Computed values

When titanium orthosilicate [Cmmm, #65] (-2.25% strain along [100], no Poisson relaxation) is calculated with DFT (PBE) (remark: doubtful), the ⟨ε_∞⟩ is 5.702.
When cassiterite (stannic oxide) is calculated with DFT (PBE) (remark: doubtful), the ⟨ε_∞⟩ is 4.825 and the directionally averaged long-wavelength refractive index is 2.197. Experimentally, it has an electronic permittivity of 4 (rutile) and a refractive index of 1.997 (tetragonal, 293 K).
When antimony sulfide [Pnma, #62] is calculated with PBE+D3(BJ) (remark: doubtful), the ⟨ε_∞⟩ is 15.00 and the directionally averaged long-wavelength refractive index is 3.873. Experiment gives Sb2S3 (Pnma) an electronic permittivity of 9.5 (along c, 320 K, infrared reflectance) and a refractive index of 4.46 (stibnite, at 589.3 nm, 293 K).
When vacancy-ordered double perovskite cesium hexachloroplumbate(IV) (at a pressure of 1.5 GPa) is calculated with DFT (PBE) (remark: doubtful), the ⟨ε_∞⟩ is 3.433 and the directionally averaged long-wavelength refractive index is 1.853.
When CdZnSe2 [R3m] is calculated with DFT (PBEsol) (remark: doubtful), the ⟨ε_∞⟩ is 8.180 and the directionally averaged long-wavelength refractive index is 2.860.
When wurtzite zinc(II) oxide is calculated with DFT (PBEsol) (remark: doubtful), the ⟨ε_∞⟩ is 5.704. Measurements on ZnO (P63mc) find an electronic permittivity of 3.7 (optical frequencies).
We ran DFT (PBEsol) on GaAlAs₂ [P3m1, #156] (remark: doubtful) and found that its ⟨ε_∞⟩ is 11.58 and its directionally averaged long-wavelength refractive index is 3.403.
We ran DFT (PBE) on marcasite-type osmium diphosphide (+1.6% strain along [010], no Poisson relaxation) (remark: doubtful) and found that its ⟨ε_∞⟩ is 18.26 and its directionally averaged long-wavelength refractive index is 4.273.
We ran DFT (PBE) on ScAlIn₂N₄ [P2/m, #10] (+2% equibiaxial strain in (001)) (remark: doubtful) and found that its ⟨ε_∞⟩ is 9.329.
We ran DFT (PBEsol) on LiH [Fm-3m] and found that its ⟨ε_∞⟩ is 4.696, its directionally averaged long-wavelength refractive index is 2.167 and its n_e − n_o is 0.000. In experiments on it, the electronic permittivity is 3.6 (NaCl type, infrared reflectivity oscillator fit) and the refractive index is 1.9847 (at 589.2 nm, 298 K, prism refraction).
When spinel magnesium gallate (at a pressure of 6 GPa) is calculated with PBEsol+D3(BJ), the ⟨ε_∞⟩ is 3.658, the directionally averaged long-wavelength refractive index is 1.913 and the n_e − n_o is 0.000. As measured, MgGa2O4 (spinel, Fd-3m) at ambient pressure has a refractive index of 1.869 (single crystal, at 800 nm, ellipsometry).
When zinc blende cadmium sulphide [F-43m, #216] (+3% (001) biaxial strain, out-of-plane dimension fixed) is calculated with DFT (PBE) (remark: doubtful), the ⟨ε_∞⟩ is 6.423 and the directionally averaged long-wavelength refractive index is 2.534. Experiment gives unstrained CdS (hawleyite, F-43m) a refractive index of 2.5 (at 589 nm). Experiment gives unstrained CdS (zincblende, F-43m) an electronic permittivity of 5.27.